rhombohedral Mg$_4$Ag$_3$Ge (R-3m); rMS-RPBEl; density of states within about 0.2 eV of the Fermi energy 0.291 states/eV per atom
ZrNbGa (I4/mmm), +3% uniaxial strain along [110]; DFT (PBEsol); density of states within about 0.2 eV of the Fermi energy 0.838 states/eV per atom; strain energy 12.25 meV/atom; uniaxial stress (+ tensile, − compressive) 7.198 GPa
tetragonal AuSnBi (I4mm); r2SCAN+rVV10; density of states within about 0.2 eV of the Fermi energy 0.388 states/eV per atom; ⟨v$_F$⟩ 9.276 10⁵ m/s
orthorhombic AgIn$_5$ (Cmmm), biaxially strained by -1.6% in the (100) plane; vdW-DF-cx; density of states within about 0.2 eV of the Fermi energy 0.436 states/eV per atom
trigonal V$_4$Mo$_3$Ru$_2$ (P-3m1), pressure: 4 GPa; HSE06 hybrid DFT; density of states within about 0.2 eV of the Fermi energy 0.431 states/eV per atom
VNb5Sn2 (P-4m2), +1.6% biaxial strain in the (100) plane; HSE06 hybrid DFT (remark: doubtful: the cells may differ in a second way, such as a distortion that only some of them made, so their differences needn't come from the stated change); density of states within about 0.2 eV of the Fermi energy 0.677 states/eV per atom
tetragonal Zr$_6$RuRh (I4/mmm), biaxially strained by -3.6% in the (001) plane; HSE06 hybrid DFT; density of states within about 0.2 eV of the Fermi energy 0.699 states/eV per atom; strain energy 35.39 meV/atom; average of the two in-plane principal stresses (tension taken as positive) -7.845 GPa
hexagonal MoCu$_3$Co$_2$ (P-6m2); PBEsol+SOC; density of states within about 0.2 eV of the Fermi energy 0.936 states/eV per atom; maximum local spin moment 1.662 μB; largest magnitude of the atomic orbital moment μ$_L$ 0.079 μB
Y4PSb3 (Cmmm); r2SCAN meta-GGA; density of states within about 0.2 eV of the Fermi energy 0.111 states/eV per atom
Heusler TiCo$_2$Al; TM; density of states within about 0.2 eV of the Fermi energy 0.352 states/eV per atom; ⟨v$_F$⟩ 3.760 10⁵ m/s; spin polarization around the Fermi energy 99.88 %; maximum local spin moment 0.656 μB [experimental value: ordered moment = 0.35 μB (for Co)]
zeta′-Au$_5$Sn, biaxially strained by -1.5% in the (0001) plane; optB88-vdW (remark: doubtful: the k-mesh, or the interpolation on it, may be too coarse); density of states within about 0.2 eV of the Fermi energy 0.267 states/eV per atom
tetragonal Hf$_2$IrGe$_2$ (P4/mbm), in the unit cell of Ta$_2$IrGe$_2$; vdW-DF2; density of states within about 0.2 eV of the Fermi energy 0.477 states/eV per atom
α-Mg, biaxially strained by +2% in the (0001) plane; DFT (PBEsol) (remark: doubtful); density of states within about 0.2 eV of the Fermi energy 0.392 states/eV per atom
rhombohedral NaIn$_2$TiCl$_6$ (R-3); BLYP; density of states within about 0.2 eV of the Fermi energy 0.725 states/eV per atom; spin polarization around the Fermi energy 100 %; maximum local spin moment 0.945 μB
tetragonal PbZn$_4$S$_5$ (I4/mmm); DFT (PBEsol); density of states within about 0.2 eV of the Fermi energy 0.129 states/eV per atom
rhombohedral SrMgPt$_4$Sn$_2$ (R-3m); v2-sregTM; density of states within about 0.2 eV of the Fermi energy 0.353 states/eV per atom
IrCu3 (C2/m); SCAN+rVV10; density of states within about 0.2 eV of the Fermi energy 0.632 states/eV per atom; ⟨v$_F$⟩ 4.134 10⁵ m/s
trigonal RuCoCu$_2$Al$_6$ (P3m1); DFT-LDA; density of states within about 0.2 eV of the Fermi energy 0.346 states/eV per atom
monoclinic ordered InGaS$_{0.5}$Te$_{2.5}$ (Cm), +4.5% biaxial strain in (100), no Poisson relaxation; DFT-LDA; density of states within about 0.2 eV of the Fermi energy 0.124 states/eV per atom
MoFe2Pt3 (P4/mmm), -2.4% biaxial strain in the (001) plane; r2SCAN meta-GGA; density of states within about 0.2 eV of the Fermi energy 0.513 states/eV per atom; spin polarization around the Fermi energy -30.27 %; maximum local spin moment 3.311 μB
NbAlF3 (Pm-3m), on the lattice of NbInF3; DFT-LDA; density of states within about 0.2 eV of the Fermi energy 1.309 states/eV per atom
trigonal Nb$_3$TiB$_2$Sn$_2$ (P3m1); PBEsol+SOC; density of states within about 0.2 eV of the Fermi energy 0.496 states/eV per atom
rhombohedral Na$_2$CuSnCl$_6$ (R3), pressure: 1 GPa; HSE06 hybrid DFT; density of states within about 0.2 eV of the Fermi energy 0.177 states/eV per atom
Mn4GaZn (Cmmm); optB88-vdW; density of states within about 0.2 eV of the Fermi energy 0.932 states/eV per atom